Computed values

Task: estimate the optB88-vdW result for Janus SnSSe (P3m1).
Answer: formation energy -0.4 eV per atom

Q: What does GFN1-xTB (tight binding) give for wurtzite indium nitride (P6<sub>3</sub>mc)?
A: The atomic volume is 17 A^3/atom.
Measurements on it find a volume of 15.39 Å³/atom (diffraction).

Task: estimate the rev-vdW-DF2 result for trigonal Ge<sub>2</sub>Ga<sub>2</sub>Te<sub>5</sub> (P-3m1).
Answer: N(E) within ~0.2 eV of E<sub>F</sub> 0.396 states/eV per atom

Task: estimate the DFT-PBEsol result for Fe2RhPt3Ni2 (Cmmm).
Answer: formation energy -0.2 eV per atom

Q: What does LAK give for Pt2NCl (P-4m2)?
A: The lowest Γ-point phonon frequency excluding acoustic modes (imaginary reported as negative) is 99.39 cm-1.

Q: What does LDA (VWN) give for a 2D slab of Bi<sub>2</sub>S<sub>3</sub> (bismuth sulfide)?
A: The electron effective mass is 0.24 mₑ.

Task: estimate the DFT-r2SCAN result for orthorhombic intermetallic SnAl<sub>3</sub> (Cmmm).
Answer: N(E) within ~0.2 eV of E<sub>F</sub> 0.435 states/eV per atom

Task: estimate the DFT-PBEsol result for cubic intermetallic MnZn (Pm-3m) (remark: without LO-TO splitting).
Answer: highest optical phonon frequency at Γ 253 cm-1

Q: What does DFT-HSE06 give for monoclinic ordered GeS<sub>0.5</sub>Te<sub>0.5</sub> (Cm)?
A: The calculated band gap is 0.9 eV.

Q: What does PBE0@PBE give for Mg2SnSiN4 (C2)?
A: The calculated direct gap E<sub>g</sub>,dir is 4.213 eV.

Task: estimate the DFT-PBE result for monoclinic CdSnO<sub>3</sub> (cadmium metastannate) (Cm) (+1% biaxial strain in the (100) plane) (remark: doubtful).
Answer: hole effective mass (harmonic mean over directions) 0.315 mₑ

Task: estimate the MACE-MPA-0 (machine-learned potential) result for tetragonal GdCo<sub>2</sub>Si<sub>2</sub> (gadolinium cobalt silicide) (I4/mmm) (-1.2% uniaxial strain along [001]).
Answer: atomic volume 15 A^3/atom

Q: What does DFT-PBEsol give for orthorhombic BaPbTi<sub>2</sub>O<sub>6</sub> (barium lead titanium oxide) (Pmm2)?
A: The formation energy is -2.8 eV per atom.

Task: estimate the MACE-MPA-0 (machine-learned potential) result for KLaHf2Se6 (P4/mmm) (remark: without LO-TO splitting).
Answer: highest optical phonon frequency at Γ 234 cm-1

Q: What does SevenNet-0 (machine-learned potential) give for tetragonal Mg<sub>3</sub>Na<sub>2</sub>P<sub>2</sub>S (P4/mmm) (-1.6% biaxial strain in the (001) plane) (remark: without LO-TO splitting)?
A: The highest optical phonon frequency at Γ is 367 cm-1.

Task: estimate the PBE+D3(BJ) result for a 2D slab of ordered Mg<sub>0.5</sub>Cd<sub>0.5</sub>Cl<sub>2</sub> (-2% uniaxial strain in its plane, at right angles to a shortest lattice vector).
Answer: electron affinity 3.4 eV

Q: What does DFT-PBEsol give for Ta (Im-3m)?
A: The N(E) within ~0.2 eV of E<sub>F</sub> is 1.306 states/eV per atom, the Fermi-surface average of v<sub>F</sub> is 6.127 10⁵ m/s, the Voigt–Reuss–Hill shear modulus is 70.37 GPa, the polycrystalline Young's modulus (Hill) is 189.8 GPa, the c<sub>11</sub> is 291.1 GPa and the c<sub>12</sub> is 168.5 GPa.
Experimentally, it has a shear modulus of 69.2 GPa (bcc), a Young's modulus of 190 GPa, a C11 of 267 GPa (single crystal, 300 K) and a C12 of 161 GPa (bcc, single crystal, 298 K).

Task: estimate the PBE0@PBE result for tetragonal SrCaGaTaO<sub>6</sub> (I-4).
Answer: calculated band gap 6.8 eV

Task: estimate the WC result for monoclinic Hf<sub>2</sub>TiMoC<sub>4</sub> (hafnium titanium molybdenum carbide) (C2/m) (-1% uniaxial strain along [010]).
Answer: N(E) within ~0.2 eV of E<sub>F</sub> 0.351 states/eV per atom

Task: estimate the DFT-PBEsol result for rhombohedral Ag<sub>3</sub>AsSe<sub>3</sub> (R3c) (+1% biaxial strain in the (0001) plane).
Answer: calculated band gap 0.5 eV

Q: What does HSE06@PBE give for orthorhombic Y<sub>3</sub>In<sub>4</sub>AlN<sub>8</sub> (yttrium indium aluminum nitride) (C222) (+4.5% uniaxial strain along [100])?
A: The calculated direct gap E<sub>g</sub>,dir is 1.883 eV.

Task: estimate the PBE+D3(BJ) result for cubic Cu<sub>2</sub>O (cuprous oxide) (Pn-3m) (+1% biaxial strain in the (111) plane) (remark: doubtful: it includes the strain energy of another functional's geometry).
Answer: strain energy 0.494 meV per atom

Task: estimate the DFT-PBE result for hexagonal Li<sub>3</sub>P (lithium phosphide) (P6/mmm).
Answer: hole effective mass (harmonic mean over directions) 0.675 mₑ

Task: estimate the DFT (LDA) result for barium monoferrite (BaFe<sub>2</sub>S<sub>4</sub>) (-1% uniaxial strain along [100]).
Answer: maximum local spin moment 2.536 μB

Q: What does SevenNet-l3i5 (machine-learned potential) give for InAl2GaN3Sb (P1)?
A: The bulk modulus B<sub>0</sub> is 62 GPa.

Q: What does DFT-PBEsol give for SrSc2HfO6 (Imm2) (at 16 GPa)?
A: The atomic volume is 11 A^3/atom.

Q: What does PW91 give for cubic Fe<sub>3</sub>GaB (iron gallium boride) (Pm-3m) (spins alternating (111) planes)?
A: The net magnetic moment μ is 0.0 μB per atom.

Task: estimate the DFT-PBEsol result for hexagonal RuMoCN (P-6m2) (at 4 GPa).
Answer: atomic volume 10 A^3/atom

Q: What does SevenNet-l3i5 (machine-learned potential) give for rhombohedral HfSiO<sub>4</sub> (hafnium silicate) (R-3m)?
A: The atomic volume is 9 A^3/atom.
Experiment gives HfSiO4 (I41/amd) a volume of 10.73 Å³/atom (diffraction).

Q: What does DFT-PBEsol give for TiRuO4 (P21/c)?
A: The atomic volume is 9 A^3/atom.

Task: estimate the PET-OMAD-S+D3(BJ) (machine-learned potential) result for trigonal intermetallic BaMg<sub>2</sub>Bi<sub>2</sub> (P-3m1) (+3% biaxial strain in the (0001) plane, other dimensions held) (remark: without LO-TO splitting).
Answer: highest optical phonon frequency at Γ 217 cm-1

Task: estimate the DFT-PBE result for cubic NbO (niobium monoxide) (Pm-3m) (+2% biaxial strain in the (001) plane).
Answer: lowest Γ-point phonon frequency excluding acoustic modes (imaginary reported as negative) 121.8 cm-1